DFT results

| compound | space group | system | method | volume [Å³ per atom] | measured |
|---|---|---|---|---|---|
| trigonal MoTaCN | P3m1, no. 156 | - | SevenNet-0 (machine-learned potential) | 10.9 | - |
| trigonal Cd₄S₃Te | P3m1, no. 156 | -1.2% biaxial strain in the (0001) plane | DFT (r2SCAN) | 27.3 | - |
| orthorhombic Zr₂SrBaO₆ | Pmm2, no. 25 | -0.75% biaxial strain in the (001) plane | DFT-PBE | 14.7 | - |
| hexagonal AlB₇N₈ | P6̄m2, no. 187 | at 3 GPa | r2SCAN+D3(BJ) | 9.2 | - |
| orthorhombic Pt₃Ta | Pmmn, no. 59 | -3% biaxial strain in the (001) plane | DFT (r2SCAN) | 15.2 | unstrained Pt3Ta (Pmmn): volume = 15.39 Å³/atom (diffraction) |
| trigonal LiAsO₂ (lithium metaarsenite) | P3m1, no. 156 | - | PBE+D3(BJ) | 13.0 | - |
| HfTi2Nb2N5 | R3m | -1% uniaxial strain along [11-20] | DFT (r2SCAN) | 10.4 | - |
| CuAu-ordered copper indium telluride | - | - | DFT-PBE | 31.4 | CuInTe2 (I-42d): volume = 29.33 Å³/atom (diffraction) |
| trigonal Zn₂Cd₃MgO₆ | P3m1, no. 156 | P3m1 order with 0% unlike pairs | MACE-MPA-0 (machine-learned potential) | 14.6 | - |
| tetragonal AlNbO₄ (aluminum niobate) | P4̄m2, no. 115 | - | MS2 | 9.9 | - |
| rhombohedral Zr₂Al₄C₅ | R3̄m, no. 166 | -0.75% biaxial strain in the (0001) plane | DFT-PBEsol | 11.8 | unstrained Zr2Al4C5 (R3m): volume = 11.86 Å³/atom (diffraction) |
| monoclinic TaBiBa₂O₆ | - | - | PET-OMAD-S (machine-learned potential) | 15.6 | - |
| orthorhombic WSnO₅ | Pmc2₁, no. 26 | -1% uniaxial strain along [001] | DFT (r2SCAN) | 15.7 | - |
| monoclinic SiGe | Pm, no. 6 | - | Tersoff (force field) | 21.3 | - |
| monoclinic ZrTiO₄ (zirconium titanate) | P2/c, no. 13 | - | DFT-PBEsol | 12.8 | - |
| orthorhombic NiCoMn₂ | Pmmm, no. 47 | -0.5% biaxial strain in the (001) plane | MEAM (force field) | 11.5 | - |